Q: What does PET-OMat-S (machine-learned potential) give for w-BN (under biaxial strain of +1.6% in the (11-20) plane)?
A: The atomic volume is 6.1 Å³/atom.
In the lab, unstrained BN (F-43m) shows a volume of 5.91 Å³/atom (diffraction).

Q: What does DFT-LDA give for Na2LiRh3O6 (space group C2/m)?
A: The atomic volume is 10.0 Å³/atom.